Computed values

crystal	symmetry	measured	method	result
delafossite CuGaO2	R-3m	CuGaO2 (Pna21): band gap 1.47 eV (powder, diffuse reflectance absorption edge)	vdW-DF-cx	calculated smallest direct gap 1.67 eV
monoclinic CuHg(SeO3)2	#14	volume 14.51 Å³/atom (293 K, diffraction)	vdW-DF3-opt2	volume per atom 14.7 Å^3/atom